Band gap: theory against experiment

### o-SiP2 (Pnma)
| source | value | notes |
|---|---|---|
| measured | 2.06 eV | optical gap, 5.5 K, A-exciton photoluminescence |
| DFT-HSE06 | 2.09 eV | calculated |
| DFT (LDA) | 1.13 eV | calculated |
| DFT-r2SCAN | 1.62 eV | calculated |

### EuFe2As2 (I4/mmm)
| source | value | notes |
|---|---|---|
| measured | 0 eV | tetragonal ThCr2Si2-type, metallic, no gap |
| DFT-PBE | 0.00 eV | calculated |
| DFT-r2SCAN | 0.00 eV | calculated |
| DFT-PBEsol | 0.00 eV | calculated |

### Cs2ZnGe3Se8 (P212121)
| source | value | notes |
|---|---|---|
| measured | 2.31 eV | orthorhombic |
| DFT (LDA) | 1.11 eV | calculated |
| DFT-r2SCAN | 1.77 eV | calculated |
| DFT-HSE06 | 2.47 eV | calculated |

### LaZn3P3 (P63/mmc)
| source | value | notes |
|---|---|---|
| measured | 0.4 eV | hexagonal ScAl3C3-type, powder, UV-Vis diffuse reflectance |
| DFT-PBE | 0.26 eV | calculated |
| GW (G0W0@r2SCAN) | 0.53 eV | calculated |
| DFT-HSE06 | 0.61 eV | calculated |

### Bi2Ir2O7 (Fd-3m)
| source | value | notes |
|---|---|---|
| measured | 0 eV | a metal, no gap |
| DFT-HSE06 | 0.00 eV | calculated |
| DFT-r2SCAN | 0.00 eV | calculated |
| DFT (LDA) | 0.00 eV | calculated |

### Co2FeGa (Fm-3m)
| source | value | notes |
|---|---|---|
| measured | 0 eV | metallic, no gap |
| DFT-r2SCAN | 0.00 eV | calculated |
| DFT (LDA) | 0.00 eV | calculated |
| DFT-HSE06 | 0.00 eV | calculated |

### SrBi2Ta2O9 (Cmc21)
| source | value | notes |
|---|---|---|
| measured | 3.94 eV | photoconductivity |
| r2SCAN+rVV10 | 2.67 eV | calculated |
| DFT-HSE06 | 3.58 eV | calculated |

### 1T-Gd2CCl2 (P-3m1)
| source | value | notes |
|---|---|---|
| measured | 0.39 eV | layered trigonal MXene-type, powder, UV-vis-NIR diffuse reflectance |
| DFT-HSE06 | 1.45 eV | calculated |
| DFT (LDA) | 0.43 eV | calculated |
| LDA+U | 0.29 eV | calculated |